First-principles data

Within r2SCAN, orthorhombic RaLa2O4 (Pnma) is found to have a shear modulus of 42 GPa and an elastic modulus of 110 GPa.

Within r2SCAN, NaAlSi2As4 (I-4) is found to have a shear modulus of 24 GPa and an elastic modulus of 63 GPa.

Within PBEsol, tetragonal MgZn2F6 (P42/mnm) is found to have a shear modulus of 40 GPa and an elastic modulus of 107 GPa.

Within r2SCAN, monoclinic Na15AuMo8O32 (C2/m) is found to have a shear modulus of 31 GPa and an elastic modulus of 78 GPa.

Within r2SCAN, VFeB6 (Pmn21) is found to have a shear modulus of 223 GPa and an elastic modulus of 530 GPa.

tetragonal Na2ThOs4Si2P2 (P4/nmm) was studied in r2SCAN, where its shear modulus equals 58 GPa and its elastic modulus equals 149 GPa.

Within r2SCAN, Ba4Bi2Se (I-42d) is found to have a shear modulus of 15 GPa and an elastic modulus of 37 GPa.

hexagonal Zr4C3Bi (P63/mmc) was studied in r2SCAN, where its shear modulus equals 96 GPa and its elastic modulus equals 241 GPa.

Cu6PtO8 (Immm) was studied in r2SCAN, where its shear modulus equals 31 GPa and its elastic modulus equals 86 GPa.

hexagonal Ta4Si3N8 (P63/mmc) was studied in r2SCAN, where its shear modulus equals 245 GPa and its elastic modulus equals 582 GPa.

triclinic Ag6Mn5AuF36 (P-1) was studied in r2SCAN+U, where its shear modulus equals 15 GPa and its elastic modulus equals 39 GPa.

Within r2SCAN, RuIr (R-3m) is found to have a shear modulus of 216 GPa and an elastic modulus of 541 GPa.

Within r2SCAN, tetragonal La2SiO3S2 (I4/m) is found to have a shear modulus of 31 GPa and an elastic modulus of 83 GPa.

rhombohedral SnGe3O6 (R3) was studied in r2SCAN, where its shear modulus equals 27 GPa and its elastic modulus equals 67 GPa.

Within r2SCAN, cubic In3(PO4)2 (I-43d) is found to have a shear modulus of 24 GPa and an elastic modulus of 64 GPa.

orthorhombic Fe2O(NO3)4 (Fdd2) was studied in r2SCAN+U+rVV10, where its shear modulus equals 7 GPa and its elastic modulus equals 19 GPa.

Within r2SCAN+U+rVV10, trigonal NiTcAsO7 (P-3) is found to have a shear modulus of 46 GPa and an elastic modulus of 113 GPa.

Within r2SCAN+rVV10, tetragonal Rb3Ba4Ca8Si5As2 (P4/mmm) is found to have a shear modulus of 15 GPa and an elastic modulus of 35 GPa.

In the lab, Ta (P42/mnm) shows a Young's modulus of 188 GPa (film, nanoindentation). In the lab, Ta (bcc, Im-3m) shows a shear modulus of 69.2 GPa. β-Ta (P42/mnm) was studied in r2SCAN, where its shear modulus equals 65 GPa and its elastic modulus equals 178 GPa.

WTc3C2 (P-6m2) was studied in r2SCAN, where its shear modulus equals 219 GPa and its elastic modulus equals 546 GPa.

Within PBEsol, hexagonal TaNb2N3 (P-6m2) is found to have a shear modulus of 235 GPa and an elastic modulus of 574 GPa.

Within r2SCAN, orthorhombic NaSr4Ir12B12 (F222) is found to have a shear modulus of 67 GPa and an elastic modulus of 179 GPa.

Within r2SCAN, RuSb2O6 (P42/mnm) is found to have a shear modulus of 86 GPa and an elastic modulus of 225 GPa.

Within r2SCAN, Li2CrO4 (Fd-3m) is found to have a shear modulus of 43 GPa and an elastic modulus of 110 GPa.

Within r2SCAN, orthorhombic PtTi5O12 (P21212) is found to have a shear modulus of 96 GPa and an elastic modulus of 254 GPa.

O3-sodium ferrite was studied in r2SCAN, where its shear modulus equals 77 GPa and its elastic modulus equals 192 GPa.

Within r2SCAN, tetragonal MnCoSi4 (P4/mmm) is found to have a shear modulus of 132 GPa and an elastic modulus of 320 GPa.

LiEuAs (Pnma) was studied in r2SCAN, where its shear modulus equals 32 GPa and its elastic modulus equals 78 GPa.

trigonal K3La2Cd4As3Se4 (P-3m1) was studied in r2SCAN, where its shear modulus equals 21 GPa and its elastic modulus equals 54 GPa.

monoclinic vanadyl arsenate (VO(AsO4)) (Cc) was studied in r2SCAN, where its shear modulus equals 37 GPa and its elastic modulus equals 90 GPa.

Within r2SCAN, orthorhombic TlW2O6 (Cmmm) is found to have a shear modulus of 42 GPa and an elastic modulus of 111 GPa.

Within r2SCAN, B33 ZrNi is found to have a shear modulus of 39 GPa and an elastic modulus of 108 GPa.